According to r²SCAN, Cu5 Ge1 [R32] (biaxial ε∥ = +1.6%, (0001) plane) has an a-axis length of 4.527 Å, a cell parameter along the c axis of 12.42 Å, a D_calc of 8.825 g/cm3, an avg. NN distance rNN of 2.556 Å, a minimum first-shell coordination distance d_min of Ge of 2.562 Å and a longest center-to-vertex distance in the Ge coordination polyhedron of 2.613 Å.

At the GGA-PBEsol level, Cr2 Ir1 Ru5 [I4/mmm] (remark: not the ground state; doubtful) shows a mean atomic volume of 13.0 A^3/atom.

According to MACE-MPA-0 (machine-learned potential), C1 N3 Ta2 W2 [P3m1] has a minimum optical phonon frequency ω_min at the Γ point (imaginary modes negative) of 66.73 cm-1.

According to HSE, Al1 N3 Zr4 [Pm-3m] (remark: without LO-TO splitting) has a top zone-centre optical mode of 551 cm-1.

According to GGA-PBEsol, C1 Sn1 Ti3 [Pm-3m] (remark: without LO-TO splitting) has a top zone-centre optical mode of 639 cm-1.

At the MS1 level, Nb2Tl [I4/mmm] shows a mean atomic volume of 19.4 A^3/atom.

At the r²SCAN level, Mo3 Ta5 [Cmmm] shows a D_calc of 14.55 g/cm3, an avg. NN distance rNN of 2.753 Å, an a-axis length of 9.010 Å, a unit-cell edge length b of 9.343 Å, a cell parameter along the c axis of 3.234 Å and an average distance from the Ta site to its 8 nearest neighbors of 2.813 Å.

According to GGA-PBEsol, Cu2MnGeSe4 [I-42m] has a transverse sound velocity vt of the polycrystalline aggregate of 2.009 km s⁻¹ and a Debye temperature ΘD from the average sound velocity of 241.4 K.

At the r2SCAN+D3(BJ)-ATM level, O3 Sc1 Y1 [R32] shows an enthalpy of formation of -3.85 eV/atom.

At the DFT-LDA level, CoPd5 [P-62m] shows a density of electronic states g(E) within roughly 0.2 eV on either side of the Fermi level of 1.463 states/eV per atom, a spin polarization near EF of -68.01 % and a maximum atom-resolved spin moment of 2.098 μB.

According to DFT-LDA, B4 ZnO (-3% biaxial (10-10) strain at constant perpendicular cell length) has a minimum optical phonon frequency ω_min at the Γ point (imaginary modes negative) of 70.44 cm-1.

At the GGA-PBEsol level, Cl4 Cs2 Yb1 [I4/mmm] shows a mean atomic volume of 33.7 A^3/atom.

At the AM05 level, Hf2 In1 N1 [R-3m] shows a density of electronic states g(E) within roughly 0.2 eV on either side of the Fermi level of 0.373 states/eV per atom, an average Fermi velocity of 4.421 10⁵ m/s and a relative energy vs. the P63/mmc polymorph of 38.04 meV atom⁻¹.

At the HSE level, Cd2 Te3 Zn1 [P3m1] (biaxial ε∥ = +0.5%, (0001) plane) shows a minimum optical phonon frequency ω_min at the Γ point (imaginary modes negative) of 29.38 cm-1.

At the HISS+SOC level, rock salt HfN [Fm-3m] shows a mean atomic volume of 11.5 A^3/atom. Measurements on it find a volume of 11.53 Å³/atom (diffraction).

According to HSE, InGa3PSb3 [P3m1] (on the lattice of InGa3PAs3) has a calculated band-gap energy of 0.00 eV.

At the r2SCAN+D4 level, zinc blende SrO shows a low-frequency dielectric constant of 6.7. When SrO (Fm-3m) is measured, the static permittivity is 13.3 (273 K, dielectric measurement at 2 MHz).

At the GGA-PBEsol level, HfMn4Zn [F-43m] shows a largest normal-mode wavenumber at the simulation cell's Brillouin-zone center of 353.8 cm-1, a VRH Poisson's ratio of 0.335, a longitudinal sound velocity vl (polycrystalline) of 5.696 km s⁻¹, a transverse sound velocity vt of the polycrystalline aggregate of 2.835 km s⁻¹ and a Debye temperature ΘD from the average sound velocity of 407.7 K.

At the GGA-PBEsol level, VRh2Cu [Ama2] (on the lattice of VRh2Pt) shows an electron-phonon interaction constant lambda of 0.306 and an electron mean free path at room temperature of 5.194 nm.

At the r²SCAN level, Ag4 In1 [C2/m] shows an a-axis length of 9.165 Å, a unit-cell edge length b of 4.203 Å, a cell parameter along the c axis of 6.459 Å, a D_calc of 10.01 g/cm3, an avg. NN distance rNN of 2.914 Å and a β (conventional cell) of 133.2 degrees.

According to r2SCAN+D3(BJ), In1 Se3 [P1] has a calculated band-gap energy of 0.95 eV.

At the PET-OMat-S (machine-learned potential) level, Ni2 Pd1 Sn1 [P4/mmm] shows a bulk modulus of 158 GPa.

According to N12, Na2 Se4 Si1 Zn1 [I-42m] has a bulk modulus of 30 GPa.

At the PET-OMat-S (machine-learned potential) level, Y3AsTe2 [P-3m1] shows a mean atomic volume of 27.8 A^3/atom.

At the GGA-PBEsol level, TlTeS [P1] (+2.25% biaxial strain in the (001) plane, other dimensions held) (remark: doubtful) shows a mean electronic dielectric constant ε∞ of 16.16 and a mean long-wavelength refractive index of 4.021.

At the r²SCAN level, Ag2 Cr1 O2 [P-3m1] shows a magnetic moment of 0.55 μB per atom.

According to WC, Ti2Si3C5 [P3m1] has a calculated band-gap energy of 1.16 eV.

According to GGA-PBEsol, Ag2Hg4B2Se3S5 [P1] has a calculated band-gap energy of 0.35 eV.

According to r²SCAN, Ba1 Cu1 Si1 Zn1 [R3m] has a mean atomic volume of 22.2 A^3/atom.

According to rVV10, Al1 Au1 Mg1 Pt1 [F-43m] (same cell size and shape as MgRhPtAl) has a calculated band-gap energy of 0.00 eV.

At the GGA-PBEsol level, Ba3 S7 Ti2 [I4/mmm] shows a density of electronic states g(E) within roughly 0.4 eV on either side of the Fermi level of 0.265 states/eV per atom.

At the optPBE-vdW level, Ca2 Pd3 Si1 [R-3m] (biaxial ε∥ = +2%, (11-20) plane) shows a density of electronic states g(E) within roughly 0.2 eV on either side of the Fermi level of 0.328 states/eV per atom, an energy relative to the unstrained structure of 8.078 meV atom⁻¹ and a mean in-plane stress σ∥ (positive = tensile) of 3.338 GPa.